Formula  Symmetry  Case  Method  Result  experiment
Ag2CuMnO4  C2  -  PBE  net moment 0.25 μB per atom  -
Au2C6CdK2N6  C2/m  -  r2SCAN  net moment 0.00 μB per atom  -
AsGaO3  Pnma  -  r2SCAN+rVV10  net moment 0.00 μB per atom  -
IO3Rb  R3m  -  r2SCAN  net moment 0.00 μB per atom  -
Br2P4Si4Zn  P-3m1  -  HSE06  calculated band gap 1.48 eV  -
Cr4Na3O8  R-3m  -  PBE  volume 10.6 Å³ per atom  -
Au3Nb4Ta6W2  Cmmm  -  r2SCAN  net moment 0.00 μB per atom  -
Cl4F6O2  P-1  -  r2SCAN+rVV10  volume 16.6 Å³ per atom  -
Co5NiPt2  P4/mmm  double counting: fixed, kelvin: 600  PBEsol+DMFT at 600 K with a fixed double counting  magnetic ions' share of the states at the poorer edge of the gap by DMFT, taken as 0 if there is no gap or a wide band sets it 0.0 %  -
Cs2O  Pnma  -  HSE06 under pressure (with r2SCAN+rVV10's cells and pressures)  HSE06 gap's slope with the logarithm of the volume -5.52 eV; least direct HSE06 gap's slope with the logarithm of the volume -5.39 eV  -
FeO(OH)·H2O  P2_1  -  r2SCAN+U+rVV10  volume 7.4 Å³ per atom  -
Ruddlesden–Popper Fe2Gd2O7Sr  P4_2/mnm  -  r2SCAN+U  density 6.92 g/cm³; energy above competing phases -9 meV/atom  -
rhombohedral GeTe  -  -  HSEsol  calculated band gap 0.64 eV  optical gap = 0.8 eV (crystalline, approximate absorption edge, probably Burstein-shifted above the true gap)
LiNiO2  P-1  -  r2SCAN+U  energy of formation -1.50 eV per atom  LiNiO2 (R-3m): formation enthalpy = -593.2 kJ/mol, or -1.537 eV/atom (powder, 298 K, high-temperature oxide melt drop solution calorimetry)
CoO6PbTc2  R3  -  r2SCAN+U  largest atomic moment 2.62 μB; magnetisation 0.30 T; lead of parallel spins over the best other order -171 meV per magnetic atom  -
O9P3Y  Cc  -  r2SCAN0  volume 14.7 Å³ per atom  O9P3Y (P21/m): volume = 14.33 Å³/atom (diffraction)
rhombohedral Sb  R-3m  -  PBE  energy of formation -0.01 eV per atom  Sb (amorphous, IV explosive): formation enthalpy = 0.11 eV/atom (298 K)
NaCaP  Pnma  -  r2SCAN  volume 22.7 Å³ per atom  -
OSZr  P6_3mc  -  PBE  density 3.97 g/cm³; energy above competing phases 168 meV/atom; cohesive energy 6.47 eV/atom  OSZr (phase not stated): density = 4.87 g/cm³
Al2O7Ti2  Cm  -  r2SCAN  energy of formation -3.27 eV per atom  -
Al2SmSn2  P-3m1  -  the free ion's multiplets  free f ion's effective moment at 300 K 1.6 μB  -
F5KTh  P2_12_12_1  -  r2SCAN  calculated least direct gap 6.92 eV  -
anti-Ruddlesden-Popper OP2Sr4  -  -  G0W0 with the Wannier-Mott model (from r2SCAN)  energy of the lowest direct exciton by G0W0 and the Bethe-Salpeter equation 2.43 eV  -
RbYS2  R-3m  -  DD-r2SCANH with spin-orbit coupling  excess of the least direct gap over the band gap by DD-r2SCANH 0.75 eV  -
Au3Cs3Sb2  R-3m  -  r2SCAN  density 6.80 g/cm³; energy above competing phases -40 meV/atom; cohesive energy 2.76 eV/atom  -
GeHg3TeZr  P4/nmm  -  r2SCAN  volume 25.4 Å³ per atom  -
N2NaV  R-3m  -  r2SCAN  shear modulus 112.4 GPa; Young's modulus 273 GPa  -
Si2Te3  C2/m  -  HSE06  calculated band gap 1.95 eV  Si2Te3 (hexagonal, P-31c): band gap = 1.89 eV
Ti7C4O6  R-3m  -  HSE06  calculated band gap 0.00 eV  -
AgHgTi2  P4/mmm  -  optB86b-vdW  volume 17.4 Å³ per atom  -
Ca2BeSi2O7  P-421m  -  r2SCAN  volume 11.4 Å³ per atom  volume = 11.50 Å³/atom (diffraction)
VBr3  P-1  -  r2SCANh  band gap by r2SCANh 1.66 eV; excess of the least direct gap over the band gap by r2SCANh 0.00 eV  -